First-principles data

## SrCd2Sb2 in P-3m1
r2SCAN results
calculated lowest direct bandgap: 0.394 eV

## Ti3CuAl2 in P2/m
PBE results
E_f: -0.29 eV per atom

## Ga6P4SbAs in Cm
GFN1-xTB (tight binding) results
V/N: 23.6 Å3/atom

## CsTl2VF6 in R-3
r2SCAN results
magnetization M: 0.00 μB per atom

## Co2AgPd in P-6m2, +1.6% uniaxial strain along [1-100], other dimensions held
PBE results
electronic density of states near the Fermi level (within about 0.4 eV): 1.138 states/eV per atom
spin polarization ratio near the Fermi energy: -73.64 %
highest spin magnetic moment among all atomic sites: 1.953 Bohr magnetons
E_strain: 2.629 meV/atom
uniaxial stress (tension positive): 3.742 GPa

## SnSiGeO6 in P1, under biaxial strain of -3% in the (001) plane
PET-OMat-S (machine-learned potential) results
V/N: 14.5 Å3/atom

## MoSSe, freestanding sheet
r2SCAN results
calculated electronic band gap: 0.00 eV

## Mg4Zn4S5Se3 in R3m
PBEsol results
unit-cell parameter a: 3.954 Å
unit-cell parameter c: 78.24 Å
mass per unit volume: 3.556 g/cm³
average nearest-neighbor distance: 2.392 Å

## Mo7CrN8 in P3m1
PBE results
electronic density of states near the Fermi level (within about 0.4 eV): 0.438 states/eV per atom

## WTiS2Se2 in P3m1
LDA (VWN) results
electronic density of states near the Fermi level (within about 0.2 eV): 0.330 states/eV per atom

## In2GaAlO6 in R3, +1.5% biaxial strain in the (11-20) plane
PBEsol results
E_strain: 4.219 meV/atom
half-trace of the in-plane stress tensor (compression negative): 4.315 GPa

## Sr3Ni2O5 in Immm, +1.2% biaxial strain in the (100) plane
vdW-DF2 results
magnetization M: 0.11 μB per atom

## TiV2W3N6 in Imm2, under uniaxial strain of +3% in the [001] direction
MACE-MPA-0 (machine-learned potential) results
E_strain: 11.08 meV/atom
uniaxial stress (tension positive): 11.86 GPa

## Li4TiCO6 in C2, -2% biaxial strain in the (001) plane
r2SCAN results
E_strain: 3.356 meV/atom
half-trace of the in-plane stress tensor (compression negative): -2.724 GPa

## Fe3TeO6 in R3
CHGNet 0.3.0 (machine-learned potential) results
polycrystalline shear modulus in the Voigt-Reuss-Hill approximation: 25.92 GPa
Hill-averaged Young's modulus: 72.11 GPa
c11: 175.4 GPa
c12: 129.4 GPa
c13: 82.14 GPa
c33: 113.5 GPa

## GeSi2N4 in Pm, under biaxial strain of -3.6% in the (100) plane
GFN1-xTB (tight binding) results
average electron effective mass: 1.10 mₑ

## AgIn2Sn in R3m
PBEsol results
electronic density of states near the Fermi level (within about 0.2 eV): 0.426 states/eV per atom

## MnSe in I-4m2, under biaxial strain of -3.6% in the (110) plane
SevenNet-0 (machine-learned potential) results
remark: doubtful
Γ-point frequency of the computational cell's topmost phonon branch: 220.6 cm-1
E_strain: 8.594 meV/atom
half-trace of the in-plane stress tensor (compression negative): -1.487 GPa

## WMoO6 in Pmm2
PBE results
maximum first-shell bond length around molybdenum: 1.913 Å

## CoNi2AgAl4 in Pmmm
PBEsol results
mass per unit volume: 6.423 g/cm³
average nearest-neighbor distance: 2.493 Å
unit-cell parameter a: 2.899 Å
b lattice parameter: 5.860 Å
unit-cell parameter c: 5.967 Å
mean distance d_avg of the 8 nearest atoms from the Ag site: 2.650 Å

## MoCu in P4/nmm
PBEsol results
V/N: 13.7 Å3/atom

## In2Ga3AlSb6 in P3m1
PET-MAD-S 1.6 (machine-learned potential) results
polycrystalline shear modulus in the Voigt-Reuss-Hill approximation: 25.55 GPa
Hill-averaged Young's modulus: 64.75 GPa
c11: 83.42 GPa
c12: 30.79 GPa
c13: 22.46 GPa
c33: 98.69 GPa

## In5GaAs5Sb in P3m1
r2SCAN results
K0: 55 GPa

## L11 CoPt in R-3m
PBEsol results
electronic density of states near the Fermi level (within about 0.2 eV): 1.036 states/eV per atom
avg. Fermi velocity vF: 4.009 10⁵ m/s
spin polarization ratio near the Fermi energy: -64.12 %
highest spin magnetic moment among all atomic sites: 1.848 Bohr magnetons
experiment: CoPt (P4/mmm): ordered moment 1.7 μB (for Co, on a powder)